Simulation summary

Q: What does DFT (PBEsol) give for HfIr3 (space group Pm-3m)?
A: The density of electronic states g(E) within roughly 0.4 eV on either side of the Fermi level is 0.732 states/eV per atom.

Task: estimate the DFT (PBEsol) result for Ti3CN2 (space group Cmmm).
Answer: density of electronic states g(E) within roughly 0.4 eV on either side of the Fermi level 0.340 states/eV per atom

Q: What does DFT (PBE) give for a neutral O interstitial in TiB (space group Pnma) (32-atom cell)?
A: The density of electronic states g(E) within roughly 0.4 eV on either side of the Fermi level is 0.492 states/eV per atom.

Q: What does PBE+D3(BJ) give for Ag1 Ca1 (space group No. 166)?
A: The density of electronic states g(E) within roughly 0.4 eV on either side of the Fermi level is 0.682 states/eV per atom.

Task: estimate the r2SCAN+D3(BJ) result for a Mg-on-Sn substitution (site 4 of 6) in Si1 Sn1 (space group No. 156) (1 in every 18 substituted).
Answer: density of electronic states g(E) within roughly 0.4 eV on either side of the Fermi level 0.134 states/eV per atom

Task: estimate the DFT (r2SCAN) result for a neutral Ni vacancy in Br2 Ga1 Ni1 S2 (space group No. 25) (24 atoms per supercell).
Answer: density of electronic states g(E) within roughly 0.4 eV on either side of the Fermi level 0.506 states/eV per atom, total magnetic moment per cell 0.000 Bohr magnetons and largest atomic spin magnetic moment 0.000 Bohr magnetons

Task: estimate the DFT (PBE) result for Ti2AlN (space group P63/mmc).
Answer: density of electronic states g(E) within roughly 0.4 eV on either side of the Fermi level 0.446 states/eV per atom

Task: estimate the DFT (r2SCAN) result for Sc substituting for Y in C14 YOs2 (space group P63/mmc) (25% Sc).
Answer: density of electronic states g(E) within roughly 0.4 eV on either side of the Fermi level 0.864 states/eV per atom

Q: What does PBE+D3(BJ) give for an As-on-S substitution (next to 3 Ta) in Mo1 S4 Ta1 (space group No. 187) (x_As = 25%) (remark: doubtful)?
A: The density of electronic states g(E) within roughly 0.4 eV on either side of the Fermi level is 0.274 states/eV per atom.

Q: What does AM05 give for modified-fluorite ruthenium dioxide?
A: The density of electronic states g(E) within roughly 0.4 eV on either side of the Fermi level is 0.484 states/eV per atom.

Task: estimate the DFT (PBE) result for Y substituting for Ti (site 3 of 3) in Be4HfTi3Si4 (space group P2/m) (1 in 6).
Answer: density of electronic states g(E) within roughly 0.4 eV on either side of the Fermi level 0.280 states/eV per atom

Task: estimate the DFT (PBEsol) result for Al1 Li1 Si1 (space group No. 129).
Answer: density of electronic states g(E) within roughly 0.4 eV on either side of the Fermi level 0.186 states/eV per atom

Q: What does DFT (PBE) give for H6 Pr1 Y1 (space group No. 123) (remark: doubtful)?
A: The density of electronic states g(E) within roughly 0.4 eV on either side of the Fermi level is 0.523 states/eV per atom and the spin polarization around the Fermi energy is 95.54 %.

Q: What does DFT (PBE) give for a neutral Ti vacancy (site 1 of 2) in Ti2SiGe (space group Pmmm) (32-atom cell)?
A: The density of electronic states g(E) within roughly 0.4 eV on either side of the Fermi level is 0.700 states/eV per atom.

Q: What does DFT (PBEsol) give for Co1 Mn1 Sb4 (space group No. 10)?
A: The density of electronic states g(E) within roughly 0.4 eV on either side of the Fermi level is 0.527 states/eV per atom, the spin polarization around the Fermi energy is -31.04 % and the largest atomic spin magnetic moment is 2.855 Bohr magnetons.

Q: What does DFT (LDA) give for YNiPt4 (space group Cmmm)?
A: The density of electronic states g(E) within roughly 0.4 eV on either side of the Fermi level is 0.785 states/eV per atom and the mixing energy relative to YNi5 and YPt5 in the P6/mmm structure is -61.49 meV per atom.

Task: estimate the DFT (r2SCAN) result for As1 Ga5 N2 P2 (space group No. 8).
Answer: density of electronic states g(E) within roughly 0.4 eV on either side of the Fermi level 0.051 states/eV per atom

Task: estimate the DFT (r2SCAN) result for Ni6CuAu5 (space group Pmm2).
Answer: density of electronic states g(E) within roughly 0.4 eV on either side of the Fermi level 0.762 states/eV per atom and largest atomic spin magnetic moment 0.674 Bohr magnetons

Task: estimate the DFT (r2SCAN) result for a Zn-on-Al substitution in Al2 Co1 Cu1 (space group No. 123) (1 in every 16 substituted) (remark: doubtful: the cells may be in different spin or electronic states, so their differences needn't come from the stated change).
Answer: density of electronic states g(E) within roughly 0.4 eV on either side of the Fermi level 0.304 states/eV per atom, spin polarization around the Fermi energy 2.54 %, total magnetic moment per cell 4.628 Bohr magnetons and largest atomic spin magnetic moment 0.725 Bohr magnetons

Q: What does DFT (r2SCAN) give for an O-on-N substitution in rock salt hafnium nitride (1 in every 27 substituted)?
A: The density of electronic states g(E) within roughly 0.4 eV on either side of the Fermi level is 0.286 states/eV per atom.

Experiment gives TiCo2Sn (Fm-3m) an ordered moment of 1.03 μB (for Co, Moment per Co).
Q: What does DFT (r2SCAN) give for Heusler TiCo2Sn (space group Fm-3m)?
A: The density of electronic states g(E) within roughly 0.4 eV on either side of the Fermi level is 0.243 states/eV per atom, the spin polarization around the Fermi energy is 76.70 % and the largest atomic spin magnetic moment is 1.239 Bohr magnetons.

Task: estimate the DFT (PBE) result for Hf5 N6 Zr1 (space group No. 12).
Answer: density of electronic states g(E) within roughly 0.4 eV on either side of the Fermi level 0.317 states/eV per atom

Task: estimate the DFT (PBEsol) result for a Sn-on-Ge substitution in C3 Ge1 Si4 (space group No. 38) (1 in every 4 substituted).
Answer: density of electronic states g(E) within roughly 0.4 eV on either side of the Fermi level 0.125 states/eV per atom

Task: estimate the AM05 result for an As-on-Si substitution in Ge1 Mn4 Si3 (space group No. 146) (x_As = 16.7%).
Answer: density of electronic states g(E) within roughly 0.4 eV on either side of the Fermi level 0.858 states/eV per atom, total magnetic moment per cell 6.547 Bohr magnetons and largest atomic spin magnetic moment 1.169 Bohr magnetons

Task: estimate the LAK result for a W-on-Hf substitution in Hf1 N4 Ti2 Zr1 (space group No. 65) (1 in every 4 substituted).
Answer: density of electronic states g(E) within roughly 0.4 eV on either side of the Fermi level 0.419 states/eV per atom

Q: What does DFT (PBE) give for Ge2 Pb1 Si1 (space group No. 25)?
A: The density of electronic states g(E) within roughly 0.4 eV on either side of the Fermi level is 0.103 states/eV per atom.

Task: estimate the DFT (r2SCAN) result for Ag2 As2 S3 Se1 Te2 (space group No. 8).
Answer: density of electronic states g(E) within roughly 0.4 eV on either side of the Fermi level 0.300 states/eV per atom

Q: What does r2SCAN+rVV10 give for a Ta-on-Nb substitution in Nb1 S3 Te1 W1 (space group No. 156) (1 in every 4 substituted) (remark: doubtful)?
A: The density of electronic states g(E) within roughly 0.4 eV on either side of the Fermi level is 0.445 states/eV per atom.

Q: What does GFN1-xTB (tight binding) give for a Nb-on-W substitution (site 3 of 3) in S4 Se4 Ta1 W3 (space group No. 156) (1 in every 9 substituted)?
A: The density of electronic states g(E) within roughly 0.4 eV on either side of the Fermi level is 0.409 states/eV per atom.

Task: estimate the DFT (PBEsol) result for an Au-on-Pt substitution (next to 3 Ge, 4 Pd and 3 Si) in Ge1 Pd2 Pt2 Si3 (space group No. 6) (x_Au = 25%).
Answer: density of electronic states g(E) within roughly 0.4 eV on either side of the Fermi level 0.299 states/eV per atom

Q: What does DFT (LDA) give for a P-on-Te substitution in 1T-titanium ditelluride (space group No. 164) (1 in every 18 substituted)?
A: The density of electronic states g(E) within roughly 0.4 eV on either side of the Fermi level is 0.455 states/eV per atom.

Q: What does DFT (PBE) give for Pt2 Y1 (space group No. 227) (remark: doubtful)?
A: The density of electronic states g(E) within roughly 0.4 eV on either side of the Fermi level is 0.587 states/eV per atom.